Calculated properties

We ran DFT (PBEsol) on the (11-20) face of scandium indium gallium nitride ScInGaN₃ (P3m1, No. 156) (4.8 Å film) and found that its avg. NN distance rNN is 2.069 Å, its z_max − z_min of the slab's atomic positions is 3.440 Å and its shortest interatomic contact is 1.941 Å.

When the (100) surface of TiVO4 (I-4m2) (5.6 Å film) is calculated with r2SCAN meta-GGA (remark: doubtful), the electron affinity is 4.80 eV.

We ran DFT (PBE) on the (11-20) face of ordered Sc₀.₇₅In₀.₂₅N (R-3m, No. 166) (8.1 Å film) and found that its γ_surf is 2.32 J m-2.

When nitrogen incorporated on the sulfur sublattice (site 4 of 8) in ordered Na₀.₇₅Li₀.₂₅S (P3m1, No. 156) (4.17% N) is calculated with PBE+D3(BJ), the M_tot per cell is 1 μB and the maximum local spin moment is 0.535 μB.

When the tungsten ruthenium oxide WRuO₄ (Cmmm, No. 65) is calculated with DFT (PBEsol), the ΔHf is -1.60 eV atom⁻¹.

We ran DFT (PBEsol) on the Li-Ag-Zn-Ga compound Li₄Ag₈Zn₃Ga (Pm-3m, No. 221) (remark: doubtful: the k-mesh, or the interpolation on it, may be too coarse) and found that its electronic density of states near the Fermi level (within about 0.4 eV) is 0.298 states/eV per atom and its energy of mixing ΔE_mix (reference states: LiAg₂Ga and LiAg₂Zn, both in space group Fm-3m) is -0.633 meV/atom.

When a freestanding sheet of tantalum molybdenum sulfide TaMoS₄ (Pmmn, No. 59) (1 layer) is calculated with r2SCAN+rVV10, the energy of cleavage is 0.38 J m-2.

When the titanium niobium aluminum carbide Ti₄NbAl₂C₃ (R3m, No. 160) is calculated with r2SCAN meta-GGA, the electronic density of states near the Fermi level (within about 0.4 eV) is 0.325 states/eV per atom.

When the (001) face of GeSb (Fm-3m, No. 225) (11.4 Å film) is calculated with optB88-vdW (remark: doubtful: it includes the strain energy of another functional's geometry), the γ_surf is 0.33 J m-2.

When the (11-20) face of lanthanum yttrium oxide LaYO₃ (P3m1, No. 156) (7.6 Å film) is calculated with HSE06@PBE, the calculated bandgap energy is 4.27 eV.

We ran PBE0 on a neutral Ti vacancy in tetragonal SrTiO3 (I4/mcm) (40-atom cell) (remark: doubtful) and found that its M_tot per cell is 4 μB.

When the Cs-Na compound CsNa₂ (P6₃/mmc, No. 194) is calculated with DFT (PBEsol), the electronic density of states near the Fermi level (within about 0.4 eV) is 0.594 states/eV per atom.

When the magnesium zinc oxide MgZn₂O₃ (P3m1, No. 156) is calculated with r2SCAN meta-GGA, the length of lattice vector a is 3.227 Å and the lattice parameter c is 7.875 Å.

When oxygen incorporated on the phosphorus sublattice in gallium phosphide GaP (P3m1, No. 156) (1 in 18) is calculated with DFT (PBE), the length of lattice vector a is 3.858 Å, the lattice parameter c is 6.341 Å, the mean distance between the dopant and its 4 nearest neighbours is 2.167 Å and the ΔV_atom/V_atom is -2.004 %.

We ran DFT-LDA on a neutral F interstitial in Ge2Si3 (R-3m) (30-atom cell, Si-rich) (remark: doubtful: it includes the strain energy of another functional's geometry) and found that its defect formation energy is -2.13 eV.

When a sheet of Nb2W3S5Se5 (Cm) (1 layer) is calculated with optB88-vdW, the calculated bandgap energy is 0.17 eV.

We ran LAK on the bismuth indium oxide BiIn₃O₆ (R3, No. 146) and found that its calculated largest eigenvalue gap in the neighborhood of the Fermi level is 2.426 eV and its calculated energy gap between occupied and unoccupied states is 2.426 eV.

We ran r2SCAN meta-GGA on Ru2TaNbO8 (Immm) (remark: doubtful: it includes the strain energy of another functional's geometry) and found that its energy of mixing ΔE_mix (reference states: RuNbO₄ and RuTaO₄, both in space group Cmmm) is -0.326 meV/atom.

When PbSe (Fm-3m) is measured, the volume is 28.67 Å³/atom (298 K, diffraction). When rock-salt PbSe (Fm-3m, No. 225) is calculated with DFT (PBE), the volume is 30.4 Å³/atom.

We ran r2SCAN meta-GGA on tin incorporated on the indium sublattice (next to 1 As and 3 Sb) in ordered In₀.₅Al₀.₂₅Ga₀.₂₅Sb₀.₇₅As₀.₂₅ (P1, No. 1) (1 in 8) (remark: doubtful) and found that its substitutional energy is 1.02 eV.

When neutral phosphorus on the selenium site in Mg₄P₂Se (P4/mmm, No. 123) (28-atom cell, from the pure elements) is calculated with PET-OMat-S (machine-learned potential), the defect formation energy is 1.50 eV.

We ran r2SCAN meta-GGA on a neutral Hf-on-Zr antisite (site 3 of 3) in Hf2Zr3MoN6 (Pm) (24-atom cell) and found that its electronic density of states near the Fermi level (within about 0.4 eV) is 0.362 states/eV per atom.

We ran PET-OMat-S (machine-learned potential) on the yttrium rhenium aluminum antimonide Y₂Re₂AlSb (Amm2, No. 38) and found that its volume is 21.3 Å³/atom.

When a neutral Te vacancy (site 2 of 3) in WMoSeTe3 (P3m1) (24-atom cell) is calculated with DFT (PBE), the calculated largest eigenvalue gap in the neighborhood of the Fermi level is 0.256 eV and the calculated energy gap between occupied and unoccupied states is 0.256 eV.